DFT results

- HfZrGe₂O₈ (I4̄, no. 82): r²SCAN calculated bandgap energy 4.72 eV
- (100) YGaAlN₃ surface (P2₁, no. 4), 5.1 Å thin film: GGA-PBE calculated min. direct gap 1.536 eV
- (110) PdNiGeSi surface (Pmm2, no. 25), 7.1 Å thin film: GGA-PBEsol (remark: doubtful: it includes the strain energy of another functional's geometry) surface energy σ 0.94 J m-2
- (112̄0) Cd₂SSe surface (P3m1, no. 156), 8.6 Å thin film: PBE+D3(BJ) electron affinity (EA) 4.30 eV
- (100) NbS₂ surface (P4₂/mnm, no. 136), 9.0 Å thin film: GGA-PBEsol N(E) within ~0.2 eV of EF 0.886 states/eV per atom
- Sc₃InN₄ (R3̄m, no. 166), Zn_In center, 1 in every 4 substituted: GGA-PBEsol energy of substitution 0.88 eV
- C54 TiSi2 (Fddd), (010) surface, 6.1 Å film: GGA-PBEsol surface energy σ 2.15 J m-2
- Li₂H₂SeO₅ (P2₁, no. 4): GGA-PBEsol E_form -1.40 eV/atom [observed: formation enthalpy -1419 kJ/mol (298.15 K, National Bureau of Standards evaluation of thermochemical measurements)]
- (010) Sc₄InN₅ surface (Immm, no. 71), 6.8 Å thin film: rev-vdW-DF2 electron affinity (EA) 3.41 eV
- In₄TeS₃, 2D slab: GGA-PBEsol (remark: doubtful: it includes the strain energy of another functional's geometry) mixing energy relative to isostructural InS and InTe sheets 6.981 meV atom⁻¹
- romarchite (SnO): LDA E_form -1.51 eV/atom [observed: formation enthalpy -285.8 kJ/mol (romarchite)]
- Co₃NiSi₂ (P2₁/m, no. 11): r2SCAN+rVV10 (remark: doubtful: it includes the strain energy of another functional's geometry) E_form -0.37 eV/atom
- (111) Ag surface (Fm3̄m, no. 225), 12.0 Å thin film: SCC-DFTB (tight binding) surface energy σ 1.08 J m-2 [observed: Ag (Fm-3m): mean surface energy 1.14 J/m² (crystal-vapor)]
- tetragonal scheelite BiVO₄ (I4₁/a, no. 88): HSE03 calculated min. direct gap 3.090 eV
- BaSrCuO₂Br (R3m, no. 160), Na_Ba center, 1 in every 4 substituted: LDA lattice parameter a 4.018 Å, cell parameter along the c axis 28.39 Å, average distance from the impurity site to the 3 nearest atoms 2.292 Å, volumetric strain based on volume per atom -2.659 %
- wurtzite GaN, neutral Cuᵢ center, Ga-rich case, periodic cell with 36 atoms: LDA (remark: doubtful: it includes the strain energy of another functional's geometry) formation energy 5.65 eV
- Ga₂PAs (Cm, no. 8), neutral Cuᵢ center, biaxially strained by -0.75% in the (112̄0) plane ({110} in cubic notation), cell of 36 atoms, elemental reference states: r2SCAN+rVV10 (remark: doubtful: it includes the strain energy of another functional's geometry) formation energy 2.33 eV
- TaTiSi2, (100) film, about 10 Å thick (on the ordered crystal's own axes), with W for the outermost Ti: r²SCAN electron work function 4.26 eV
- Sb2Se2Te (R3m), sheet, 3 layers: HSE calculated bandgap energy 0.19 eV
- LiCd (R-3m), (10-10) surface, 6.1 Å film: MACE-MPA-0 (machine-learned potential) surface energy σ 0.56 J m-2
- SnSi4C5 (R3m), neutral C-on-Si antisite (site 3 of 4), 40-atom cell, from the pure elements: MACE-MPA-0 (machine-learned potential) formation energy 4.16 eV
- (112̄0) MgZnSe₂ surface (P3m1, no. 156), 8.3 Å thin film: GGA-PBE electron affinity (EA) 3.69 eV
- HfTiS₄ (P2/m, no. 10): LDA (remark: doubtful: it includes the strain energy of another functional's geometry) E_form -1.55 eV/atom
- Bi₂Sb₂SeTe₅ (Pm, no. 6), 2D slab, 2 layers thick: r2SCAN+D4 (remark: doubtful) electron affinity (EA) 4.25 eV